Simulation summary

1. PbSrTeO6 in P312, no. 149: PBE0 mean atomic volume 15.2 Å^3/atom
2. Co4TaGe5 in P4/mmm, no. 123: PET-OMat-S (machine-learned potential) mean atomic volume 13.3 Å^3/atom
3. Al3Ta2 in Cmcm, no. 63, at 5 gigapascals: r2SCAN mean atomic volume 15.8 Å^3/atom
4. Bi2SbSe4 in Imma, no. 74: r2SCAN mean atomic volume 29.6 Å^3/atom
5. Ga2Ru2Ca3Sr in Cm, no. 8: HSE03 mean atomic volume 29.9 Å^3/atom
6. CuAl in Cmcm: PET-MAD-S 1.6 (machine-learned potential) mean atomic volume 13.3 Å^3/atom; vs measured: CuAl (C2/m): volume 14.03 Å³/atom (diffraction)
7. CuNb in P4/mmm, no. 123: LAK mean atomic volume 15.6 Å^3/atom
8. CoVGe in P63mc, no. 186: PET-OMat-S (machine-learned potential) mean atomic volume 13.0 Å^3/atom
9. Ti2MnCoSb2 in R3m: BEEF-vdW mean atomic volume 18.0 Å^3/atom
10. cesium lead triiodide (CsPbI3) in Cmcm, no. 63: MACE-MPA-0 (machine-learned potential) mean atomic volume 48.9 Å^3/atom; vs measured: CsPbI3 (Pnma): volume 44.39 Å³/atom (293 K, diffraction)
11. Ti3MoSi4 in Pmmm, +1.5% biaxial strain in the (001) plane: SOGGA mean atomic volume 14.2 Å^3/atom
12. Li3Ge in Fm-3m: PBEsol mean atomic volume 14.6 Å^3/atom
13. Pd4Pt3Fe4Mn in Pmmm, no. 47: PBEsol (remark: not the ground state) mean atomic volume 13.7 Å^3/atom
14. Mn3Co2PtNi2 in Fmm2, +1.2% biaxial strain in the (001) plane: r2SCAN (remark: doubtful: it relaxed to a cell whose proportions differ from the given one's by over 8%) mean atomic volume 12.7 Å^3/atom
15. Rb2SnClBr5 in I4mm: HSE06 mean atomic volume 35.1 Å^3/atom
16. Mg2SeTe in Cm, no. 8, ordered variant in P3m1: PBEsol mean atomic volume 29.6 Å^3/atom
17. copper zinc germanium selenide (Cu2ZnGeSe4) in Pmn21, no. 31, (100)-plane biaxial strain: +0.8%: PET-OMAD-S (machine-learned potential) mean atomic volume 21.6 Å^3/atom; vs measured: unstrained Cu2ZnGeSe4 (I-42m): volume 21.73 Å³/atom (diffraction)
18. Ga2NiHf6 in P-62m, no. 189: AM05 mean atomic volume 18.6 Å^3/atom
19. SbAs5S3Se6 in Cm, +3% uniaxial strain along [100]: r2SCAN+D3(BJ) mean atomic volume 23.6 Å^3/atom
20. MoRu12 in Im-3: PBEsol mean atomic volume 13.9 Å^3/atom
21. SrBaSeTe in R3m, no. 160: r2SCAN mean atomic volume 37.2 Å^3/atom
22. InGa2B3N6 in P-62m, no. 189: HSE06+D3 mean atomic volume 14.3 Å^3/atom
23. Zn3Pt12Cr in P4/mmm, no. 123, (001)-plane biaxial strain: -0.5%: PBEsol mean atomic volume 14.4 Å^3/atom
24. Zn6MgS6Se in R3m, no. 160, at 0.5 gigapascals: r2SCAN mean atomic volume 20.3 Å^3/atom